{"formula": "GaP", "sg": "R-3m", "case": "+1% biaxial strain in the (11-20) plane", "xc": "DFT (r2SCAN)", "static k value": 12.4, "lab value": "unstrained GaP (F-43m): static permittivity = 11.11"}